[GLLB-SC] beta-NaS (P63/mmc), +3% biaxial strain in the (0001) plane, other dimensions held: electron effective mass = 0.65 electron masses
[DFT (PBEsol)] C₃Cr₄N (Pm3̄m) (remark: not the ground state): bulk modulus = 287 GPa
[DFT (PBE)] Ru2CoPd (P4/mmm): volume = 13 Å³ per atom
[PBE+D3(BJ)] Al₄SSeTe₂ (P3m1), +1% strain applied along the [11̄00] axis: mean transverse strain = -0.226 %
[MACE-MPA-0 (machine-learned potential)] AuInSe₂ (P3m1): lowest optical phonon at the zone centre (negative if imaginary) = 23.73 cm⁻¹
[HSE06 hybrid DFT] Ge₂Mg₃O₈Zn (R3̄m), cell parameters taken from Mg₃ZnSi₂O₈: calculated band gap = 4.6 eV
[MACE-MPA-0 (machine-learned potential)] Ta2Ga (P63/mmc): volume = 17 Å³ per atom
[revPBE] O₈TiV₃ (P2/m), under biaxial strain of -0.75% in the (001) plane: magnetic moment = 0.2 μB per atom
[DFT (PBEsol)] CGe₄Si₃Sn₂ (P3m1), at 4 gigapascals (remark: doubtful: the k-mesh, or the interpolation on it, may be too coarse): density of states at the Fermi level = 0.259 states/eV per atom
[DFT (PBE)] C₄NbTi₇ (R3m), under biaxial strain of +1.2% in the (101̄0) plane: lattice constant c = 15.13 Å, density = 4.803 g/cm³, mean distance to the nearest neighbour = 2.108 Å, shortest distance from Ti to its first shell of neighbours = 2.087 Å, longest distance from Ti to its first shell of neighbours = 2.130 Å, strain normal to the (10-10) plane = -0.884 %
[PET-OMat-S (machine-learned potential)] Li2TaTe2 (P-4m2) (remark: doubtful: it relaxed to a cell whose proportions differ from the given one's by over 8%): elastic constant C11 = 18.12 GPa, elastic constant C12 = 28.53 GPa, elastic constant C13 = 23.07 GPa, elastic constant C33 = 39.40 GPa, elastic constant C44 = 2.25 GPa
[DFT (PBE)] ZrSi3C2Ge2 (R3m), at 4 GPa: density of states within about 0.2 eV of the Fermi level = 0.357 states/eV per atom
[HSE06@PBE] Ge₃N₈Si₃ (Pm): calculated smallest direct gap = 4.922 eV
[r2SCAN meta-GGA] N₃Nb₂Ru (P6̄2m): density of states within about 0.4 eV of the Fermi level = 0.686 states/eV per atom
[MACE-MPA-0 (machine-learned potential)] AlCdCoRu (P4mm): formation energy = -0.1 eV per atom
[r2SCAN meta-GGA] Br₂CdP₂Y₂ (R3m), under biaxial strain of +1.5% in the (0001) plane: volume = 30 Å³ per atom
[DFT (PBEsol)] NbS₄Sn (P2/m), -2.25% strain applied along the [010] axis: density of states within about 0.2 eV of the Fermi level = 0.402 states/eV per atom
[r2SCAN+D3(BJ)] simple cubic antimony, initial space group R3̄m (remark: doubtful): density of states within about 0.4 eV of the Fermi level = 0.442 states/eV per atom
[CHGNet 0.3.0 (machine-learned potential)] wolframite-type zinc tungstate: volume = 12 Å³ per atom; vs measured: volume = 11.07 Å³/atom (293 K, diffraction)
[SevenNet-l3i5 (machine-learned potential)] F₂HfO₂Pb (R3m): bulk modulus = 98 GPa
[DFT (PBE)] PbZn4S5 (I-4m2): electron effective mass = 0.72 electron masses
[GFN1-xTB (tight binding)] CaF2-type nickel disilicide, -4.5% strain applied along the [001] axis: volume = 15 Å³ per atom; vs measured: unstrained NiSi2 (Fm-3m): volume = 13.17 Å³/atom (diffraction)
[DFT (PBEsol)] nickel monoxide, nanosheet: density of states within about 0.2 eV of the Fermi level = 0.829 states/eV per atom, spin polarisation near the Fermi level = -35.45 %, largest spin moment on one atom = 0.732 μB
[DFT (PBEsol)] Bi₂PbTe₄ (I4̄m2): formation energy = -0.1 eV per atom; vs measured: Bi2PbTe4 (R-3m): formation enthalpy = -150 kJ/mol